First-principles data

According to GGA-PBEsol, TiVSi4 in #38 (+3% uniaxial strain along [001]) has a density of states within about 0.2 eV of the Fermi level of 0.541 states/eV per atom. According to GGA-PBE, CuRhP in #189 has a volume of 12.9 Å³/atom. According to PW91, ScAlO3 in R3c has a lowest optical phonon at the zone centre (negative if imaginary) of 231.1 cm⁻¹. According to r²SCAN, Zr6CN3 in #146 (+2.25% uniaxial strain along [0001]) has a lattice constant a of 5.645 Å, a lattice constant c of 16.19 Å, a density of 6.706 g/cm³, a mean distance to the nearest neighbour of 2.287 Å, a shortest distance from C to its first shell of neighbours of 2.299 Å and a longest distance from C to its first shell of neighbours of 2.332 Å. According to GGA-PBE, SnC2Si9 in #143 (-2% biaxial strain in the (0001) plane) has a strain normal to the (0001) plane of 0.743 %. According to r²SCAN, Mn3Co2PtGe6 in #65 has a theoretical band gap of 0.00 eV. At the GGA-PBE level, silica (SiO2) in #182 shows a mean electron mass of 0.56 m_e. Experimentally, SiO2 (amorphous) has an electron mass of 0.5 m_e (film, tunnelling effective mass, thermally grown thin oxide, Fowler-Nordheim tunnelling). According to GGA-PBE, γ-CuBr in F-43m (+2% biaxial strain in the (111) plane) has a volume of 23.9 Å³/atom. Measurements on unstrained CuBr (F-43m) find a volume of 23.03 Å³/atom (diffraction). According to HSE06@PBE, LiAgGa2S4 in #121 has a theoretical band gap of 2.60 eV. According to GGA-PBEsol, ZnTiPt2 in #225 has a density of states within about 0.2 eV of the Fermi level of 0.680 states/eV per atom and a mean Fermi velocity of 4.538 10⁵ m/s. According to GGA-PBE, Pb3Cd2S3Se2 in R3m has a lattice constant a of 4.158 Å, a lattice constant c of 51.11 Å, a density of 7.165 g/cm³ and a mean distance to the nearest neighbour of 2.907 Å. At the SevenNet-l3i5 (machine-learned potential) level, strontium aluminum niobate (Sr2AlNbO6) in #123 shows a volume of 12.5 Å³/atom. According to BLYP, GeSc2SeTe3 in #44 (-2.25% biaxial strain in the (100) plane, other dimensions held) has a theoretical band gap of 0.19 eV. According to PBE0, CdSnSi2O7 in #5 has a theoretical band gap of 5.04 eV. According to GGA-PBEsol, BaTiO2S in P4/mmm has a hole mass (harmonic mean over directions) of 0.591 m_e. According to revPBE, Pb5SSe2Te2 in #44 (remark: doubtful) has a mean electron mass of 0.17 m_e. According to MEAM (force field), Fe5Co2MnNi2 in #123 (-1% uniaxial strain along [100]) has a volume of 11.7 Å³/atom. According to PET-OMAD-S (machine-learned potential), ZrTi3Si3Ge in Pm has a lowest optical phonon at the zone centre (negative if imaginary) of 140.5 cm⁻¹. According to LDA, FeCoB2 in #31 (+1.5% biaxial strain in the (010) plane) has a net moment of 0.24 μB/atom. At the LDA level, scandium niobate (ScNbO4) in #115 shows a density of 5.514 g/cm³, a mean distance to the nearest neighbour of 1.999 Å, a lattice constant a of 3.458 Å, a lattice constant c of 5.085 Å and a mean distance from the Sc site to its 4 nearest neighbours of 2.034 Å. At the GGA-PBEsol level, Pb3HgVP4 in #215 (at 8 GPa) shows a volume of 23.8 Å³/atom. According to GGA-PBE, ScCu2 in #139 has a density of states within about 0.2 eV of the Fermi level of 0.382 states/eV per atom and a mean Fermi velocity of 5.020 10⁵ m/s. According to GGA-PBE, HfNiSi in F-43m (-1.5% biaxial strain in the (001) plane) has a density of 9.284 g/cm³, a mean distance to the nearest neighbour of 2.489 Å, a shortest distance from Hf to its first shell of neighbours of 2.489 Å, a longest distance from Hf to its first shell of neighbours of 2.489 Å and a strain normal to the (001) plane of 1.134 %. According to GGA-PBEsol, zinc thiogallate (ZnGa2S4) in #82 (on the lattice of ZnGa2Se4) (remark: without LO-TO splitting) has a top optical phonon of 314 cm-1. At the LAK level, gallium (Ga) in #64 (+1% biaxial strain in the (100) plane) shows a mean Fermi velocity of 8.443 10⁵ m/s. According to MACE-MPA-0 (machine-learned potential), Ru4GeSi3 in #146 (remark: without LO-TO splitting) has a top optical phonon of 416 cm-1. At the r²SCAN level, L12 Ni3Mn shows a net moment of 1.38 μB/atom. Measurements on Ni3Mn (Pm-3m) find a saturation moment per atom of 1.1 μB (Cu3Au type, 0 K, ordered state). According to LDA, wolframite-type gallium tantalate (remark: doubtful: it includes the strain energy of another functional's geometry) has an energy of formation of -2.79 eV/atom. According to r2SCAN+D3(BJ), Se3Cl2 in #14 (+2.4% uniaxial strain along [100]) has a theoretical smallest direct gap of 1.837 eV. According to HSE06@PBE, ZrGeSiO6 in P2 (at 5 GPa) has a theoretical band gap of 6.42 eV. According to PET-OMat-S (machine-learned potential), Al2AsSb in P3m1 has a bulk modulus of 57 GPa. At the PBE+U level, GdAu4Al8Si in #139 shows a volume of 18.7 Å³/atom.